DFT results

PBEsol run on CdHg2S3 (space group #44) (remark: without LO-TO splitting) finished: top optical phonon = 286 cm⁻¹
MACE-MPA-0 (machine-learned potential) run on Pd4GeSi (space group P-6m2) (remark: without LO-TO splitting) finished: top optical phonon = 265 cm⁻¹
PET-MAD-S 1.6+D3(BJ) (machine-learned potential) run on Al2SeS (space group #156), +1.6% biaxial strain in the (0001) plane (remark: without LO-TO splitting) finished: top optical phonon = 452 cm⁻¹
MACE-MPA-0 (machine-learned potential) run on HfTiB4 (space group #191), +2.4% uniaxial strain along [0001] (remark: without LO-TO splitting) finished: top optical phonon = 789 cm⁻¹
PBE run on NiWF6 (space group R-3) (remark: doubtful; without LO-TO splitting) finished: top optical phonon = 586 cm⁻¹
PBE run on Mn2SeTe (space group #123) (remark: not the ground state; without LO-TO splitting) finished: top optical phonon = 189 cm⁻¹
r2SCAN run on antifluorite Mg2Sn (remark: without LO-TO splitting) finished: top optical phonon = 228 cm⁻¹ [lab value: highest zone-centre phonon 221 cm⁻¹ (antifluorite, ceramic, 300 K, Raman spectroscopy)]
PBE run on BiAs (space group #160) (remark: without LO-TO splitting) finished: top optical phonon = 154 cm⁻¹
PET-OMAD-S (machine-learned potential) run on PtCu5Al2 (space group R-3m) (remark: without LO-TO splitting) finished: top optical phonon = 290 cm⁻¹
CHGNet 0.3.0 (machine-learned potential) run on SnSiO4 (space group #65), +3.6% shear strain between [100] and [001] (remark: without LO-TO splitting) finished: top optical phonon = 808 cm⁻¹
PET-OMat-S (machine-learned potential) run on HgZn2STe2 (space group P3m1) (remark: without LO-TO splitting) finished: top optical phonon = 281 cm⁻¹
PBE+D3(BJ) run on LiBiNF (space group #160) (remark: without LO-TO splitting) finished: top optical phonon = 492 cm⁻¹